Compound, Symmetry, Case, Functional, Calculated band gap [eV], measured
SiGe(100) surface, Pnma, "d_slab = 9.8 Å, hydrogen termination", hybrid DFT (HSE06), 1.38, "Si0.5Ge0.5 (alloy, amorphous): optical gap 1.45 eV (film, hydrogenated a-Si,Ge:H, about 50 at.% Ge, glow discharge, Tauc plot)"
SnSiC2(11-20) surface, P6_3mc, film thickness 6.7 Å, PBE0@PBE, 1.87, -
vacancy-ordered double perovskite Cs2TeCl6, Fm-3m, -, hybrid DFT (HSE06), 3.51, "optical gap 3.15 eV (powder, 300 K, UV-vis absorption)"
CoIrSi2(010) surface, Pmc2_1, film thickness 6.2 Å, DFT-PBE, 0.00, -
2H-WSSe, P63mc, "sheet, 3 layers", HSE06@PBE, 0.87, "WSSe (P3m1): optical gap 1.89 eV (film, 1 layer, 4 K, reflectance contrast and photoluminescence)"
PtS, P4_2/mmc, -, DFT-PBEsol, 0.43, "optical gap 0.8 eV (300 K, direct)"
Ga2AlSb3, P3m1, "(11-20) surface, 6.6 Å film", HSE06@PBE, 0.59, -
Al2GaInSb2As2, Pm, -, DFT (LDA), 0.21, -